Calculated properties

Formula, Symmetry, Case, Method, Remark, Result, experiment
In₃Al₂As₅, R3m, "(11-20) face, 4.2 Å thick film", r2SCAN+rVV10, -, IP 5.6 eV, -
CdZn, -, "(11-20) film, about 9 Å thick", DFT (PBE), -, unit-cell edge length a 4.865 Å; cell length b 5.196 Å; average distance from each atom to its closest neighbor 2.734 Å; out-of-plane distance between the outermost atoms 7.816 Å, -
CdSn₅S₆, Pm, "Cd_Sn⁰ center (site 3 of 5), vs. pure elements, 24 atoms/cell", r2SCAN+rVV10, -, ΔEf 0.2 eV, -
gamma-TeO2, P212121, "(010) surface, 7.7 Å film", HSE03, -, theoretical band gap Eg 4.0 eV, "bulk TeO2 (α, P41212): optical gap = 3.75 eV"
manganese disulfide, Pa-3, "Fe_Mn center, 12.5% Fe doping", DFT (PBE), -, density of states within about 0.4 eV of the Fermi energy 0.492 states/eV per atom; spin polarisation in the vicinity of the Fermi level -91.26 %; M_tot per cell 7.01 Bohr magnetons; largest local magnetic moment (spin contribution) 1.152 Bohr magnetons, -
VNbCN, P3m1, "(11-20) face, 8.7 Å thick film", PET-OMat-S (machine-learned potential), -, surface formation energy 2.5 J m-2, -
A15 trivanadium silicide, -, -, DFT (r2SCAN), doubtful, density of states within about 0.4 eV of the Fermi energy 1.095 states/eV per atom, -
hafnium silicon selenide, P4/nmm, "(100) face, 5.4 Å thick film", DFT (PBEsol), -, surface formation energy 1.9 J m-2, -
PbSn₄Se₅, I4/mmm, "(110) face, 9.0 Å thick film", DFT (PBEsol), -, average distance from each atom to its closest neighbor 2.909 Å; height difference between the highest and lowest nuclei in the film 5.994 Å; min. internuclear distance 2.869 Å, -
GaAl₅P₆, Cm, "V_Al⁰ center (site 2 of 5), vs. pure elements, 36 atoms/cell", DFT (LDA), doubtful: it includes the strain energy of another functional's geometry, ΔEf 5.4 eV, -
LiBi2NbO6, Pm, -, DFT (PBEsol), -, formation energy from the elements -1.9 eV atom⁻¹, -
SnGeSSe, Pmc2₁, "2D sheet, 4L", rev-vdW-DF2, -, average distance from each atom to its closest neighbor 2.568 Å; out-of-plane distance between the outermost atoms 19.26 Å; average layer spacing d_avg 5.473 Å, -
fcc aluminum, -, -, DFT (PBEsol), -, density of states within about 0.4 eV of the Fermi energy 0.423 states/eV per atom; directionally averaged bare plasma frequency 12.48 eV; mean ρ0 × λ over crystal directions 4.993 10⁻¹⁶ Ω m², "plasma energy = 14.8 eV, product of resistivity and mean free path = 7.6 10⁻¹⁶ Ω m² (single crystal, by Fuchs' model, residual resistivity against thickness)"
antimony trisulfide, R-3m, -, HSE06@PBE, -, theoretical smallest valence-to-conduction band gap at the same k-point 0.557 eV, "Sb2S3 (Pnma): smallest direct gap = 1.72 eV (single crystal, direct, optical absorption)"
wurtzite ZnO, P63mc, -, PBE+rVV10L, doubtful: it includes the strain energy of another functional's geometry, formation energy from the elements -1.5 eV atom⁻¹, "formation enthalpy = -350.5 kJ/mol (hexagonal, 298 K)"
InGaTe₂, P2/m, "V_In⁰ center (site 2 of 2), vs. pure elements, 24 atoms/cell", DFT (PBE), -, ΔEf 0.5 eV, -